Task: estimate the DFT-r2SCAN result for Ag2In in Cmcm, No. 63.
Answer: free-carrier plasma energy without interband screening 7.92 eV, minimum unscreened plasma energy over polarizations 7.57 eV, lowest-energy plasmon 8.58 eV, localized surface plasmon resonance quality factor −ε_1/ε_2 at 633 nm 0.59, solar absorptivity of the opaque material 24 % and daylight transmittance of a 10 nm film 22 %

Task: estimate the DFT-r2SCAN result for YNi2Cu in R-3m, No. 166.
Answer: free-carrier plasma energy without interband screening 4.77 eV, minimum unscreened plasma energy over polarizations 3.68 eV, lowest-energy plasmon 11.74 eV, localized surface plasmon resonance quality factor −ε_1/ε_2 at 633 nm 0.25, solar absorptivity of the opaque material 38 % and daylight transmittance of a 10 nm film 26 %

Task: estimate the DFT-HSE06 result for Rb2InP2S7 in C2/m, No. 12.
Answer: calculated smallest direct band-gap energy E_g,dir 2.96 eV and calculated band gap including spin-orbit coupling 2.96 eV
In experiments on Rb2InP2S7 (alpha, monoclinic P2_1/n, P21/c), the band gap is 3.23 eV (powder, 300 K, UV-vis diffuse reflectance).

Q: What does r2SCAN+U give for Gd2PuO6 in Immm?
A: The magnetisation μ_0M is 1.61 T.

Q: What does r2SCAN+rVV10 give for C7HClKNO4 in P21/c, No. 14?
A: The effective mass m_n* for electrons 12° away from [101] is 2.3 mₑ, the effective mass m_n* for electrons 14° away from [10−1] is 9.6 mₑ and the electron effective mass along [010] is 23 mₑ.

Task: estimate the DFT-r2SCAN result for HfSb in Cmcm.
Answer: DOS(E_F) 0.57 per eV per atom

Task: estimate the r2SCAN+rVV10 result for Ba3SrAs2N in Immm, No. 71.
Answer: NN Ba–N separation 2.47 Å, NN Sr–N separation 2.56 Å and NN Ba–As separation 3.34 Å

Task: estimate the r2SCAN + spin-orbit coupling result for CaAl2O4 in P21/c.
Answer: spin splitting of the valence band 0.00 meV, valence-band spin-splitting constant 0.00 eV Å, CB spin splitting 0.00 meV and linear spin-splitting coefficient of the conduction band 0.00 eV Å

Task: estimate the r2SCAN+U result for MnNbO3F in P21/m, No. 11.
Answer: maximum integrated spin magnetization within an atomic sphere 4.11 μB

Task: estimate the r2SCAN+rVV10 result for Zr2SeS3 in C2/m, No. 12.
Answer: 4d orbital population per Zr atom (occupied states) 2.6, 4p orbital population per Se atom (occupied states) 4.5, centre of gravity of the occupied Se 4p states with respect to the top of the valence band -1.95 eV, 3p orbital population per S atom (occupied states) 4.6 and centre of gravity of the occupied S 3p states with respect to the top of the valence band -2.55 eV

Q: What does DFT-r2SCAN give for La6RuIr2 in P21/c?
A: The average volume per atom is 30.8 Å^3/atom.

Task: estimate the r2SCAN+U result for KYbFeO3 in Cmcm, No. 63.
Answer: effective mass of electrons along the crystallographic a axis 4.9 mₑ

Task: estimate the DFT-r2SCAN result for La2NiPtN in P4/mmm.
Answer: magnitude of the Ni quadrupole coupling constant 19.7 MHz, highest-frequency Ni NQR line 9.83 MHz, EFG V_zz (N) 1.75 ×10²¹ V/m², electric field gradient asymmetry η at the nitrogen nucleus 0.00, magnitude of the N quadrupole coupling constant 0.866 MHz and highest-frequency N NQR line 0.649 MHz

Q: What does r2SCAN + spin-orbit coupling give for C13H12N4O4 in P21, No. 4?
A: The spin splitting of the valence band is 0.00 meV and the CB spin splitting is 0.00 meV.

Task: estimate the r2SCAN+rVV10 result for C11H5F4NO in P-1, No. 2.
Answer: electron m* at 7° relative to the a axis 2.7 mₑ, effective electron mass at 2° to the c direction 7.3 mₑ and electron effective mass at 3° from the normal to the ac plane 34 mₑ

Task: estimate the r2SCAN+rVV10 result for Ag5GaTe6 in C2/m, No. 12.
Answer: Im ε_inter at ħω = 3 eV 8.3 and Im ε_inter at ħω = 5 eV 6.8

Q: What does DFT-r2SCAN give for MgPd6P in R-3, No. 148?
A: The optical absorption per unit volume of a small spherical particle in water between 400 and 700 nm is 21 μm²/μm³ and the optical absorption per unit volume of a small spherical particle in water between 700 and 1350 nm is 6.9 μm²/μm³.

Q: What does r2SCAN + spin-orbit coupling give for CrCo2Ir in P4/mmm, No. 123?
A: The magnetic anisotropy constant K is 6.98 MJ/m³, the E_MAE is 0.71 meV per magnetic atom and the spin part of the magnetisation is 0.18 T.

Q: What does DFT-r2SCAN give for Y5Si4 in P21/c, No. 14?
A: The ρλ along the worst axis is 51.1 ×10⁻¹⁶ Ω m² and the spin polarization of the current is 48 %.

Task: estimate the DFT-r2SCAN result for Y2Rh3Al in R-3m, No. 166.
Answer: mean Bader effective charge Q_B of Y 1.59 e, mean Bader effective charge Q_B of Rh -1.60 e and mean Bader effective charge Q_B of Al 1.63 e

Task: estimate the DFT-r2SCAN result for Mg3Hf2NbN6 in C2/m, No. 12.
Answer: Bader volume averaged over Mg sites 4.8 Å³, Bader volume averaged over Hf sites 10.2 Å³, Bader volume averaged over Nb sites 10.4 Å³ and Bader volume averaged over N sites 14.4 Å³

Q: What does DFT-r2SCAN give for La2PdGa3 in P63/mmc, No. 194?
A: The hyperbolic window width is 0.00 eV and the avg. Im ε_inter for λ from 800 to 2500 nm is 39.

Q: What does DFT-r2SCAN give for Li6Bi2O7 in P21/c?
A: The EFG V_zz (Bi) is -18.7 ×10²¹ V/m², the electric field gradient asymmetry η at the bismuth nucleus is 0.21, the magnitude of the Bi quadrupole coupling constant is 191 MHz and the highest-frequency Bi NQR line is 31.7 MHz.

Task: estimate the r2SCAN+rVV10 result for 3R-NbSe2.
Answer: plasma energy ħω_p 1.42 eV, Fermi velocity v_F (rms) 2.08 ×10⁵ m/s, ρ·λ 62.6 ×10⁻¹⁶ Ω m², ħω_p,min 1.01 eV, maximum plasma frequency 1.59 eV and ρλ product along the best axis 47.9 ×10⁻¹⁶ Ω m²
When NbSe2 (P63/mmc) is measured, the plasma energy is 2.71 eV (in the basal plane, conductivity sum rule to 8).

Task: estimate the r2SCAN+rVV10 shifted to the HSE06 gap result for Sr(ClO4)2·9H2O in Cmcm, No. 63.
Answer: direct absorption edge (α = 1 μm⁻¹) 8.14 eV, calculated absorption onset relative to the band gap 0.62 eV, direct absorption edge (α = 10 μm⁻¹) 9.24 eV, linear absorption coefficient (direct transitions, 589 nm) 0.00 per μm and theoretical maximum power conversion efficiency of a 0.5 μm thick solar cell from direct absorption 0.0 %

Q: What does DFT-r2SCAN give for Ag2HfF6 in C2/c, No. 15?
A: The average volume per atom is 13.0 Å^3/atom.

Task: estimate the DFT-HSE06 result for CrNpOSe2 in C2/m.
Answer: calculated band gap 0.21 eV

Q: What does DFT-r2SCAN give for PdPt4Sb in P-1?
A: The nearest-neighbour spacing d(Pt–Pt) is 2.67 Å, the NN Pt–Sb separation is 2.68 Å and the NN Pd–Sb separation is 2.70 Å.

Q: What does r2SCAN+U give for BaYNiO4 in I4mm?
A: The 2p orbital population per O atom (occupied states) is 5.1 and the occupied O 2p band centre relative to E_F is -2.48 eV.

Task: estimate the DFT-r2SCAN result for Ni7Cu4Zn in P-1, No. 2.
Answer: ρλ along the worst axis 11.5 ×10⁻¹⁶ Ω m² and spin polarization of the current 78 %

Q: What does DFT-r2SCAN give for Ni5CuGa2 in Pbam, No. 55?
A: The plasma energy ħω_p is 3.32 eV, the Fermi velocity v_F (rms) is 2.72 ×10⁵ m/s, the ρ·λ is 15.4 ×10⁻¹⁶ Ω m², the ħω_p,min is 3.05 eV, the maximum plasma frequency is 3.47 eV and the ρλ product along the best axis is 14.2 ×10⁻¹⁶ Ω m².

Q: What does DFT-r2SCAN give for Ba2Zn15In2 in R-3m, No. 166?
A: The 5p orbital population per Ba atom (occupied states) is 6.0, the occupied Ba 5p band centre relative to E_F is -13.30 eV, the 3d orbital population per Zn atom (occupied states) is 10, the occupied Zn 3d band centre relative to E_F is -7.62 eV, the 5s orbital population per In atom (occupied states) is 1.5 and the occupied In 5s band centre relative to E_F is -5.98 eV.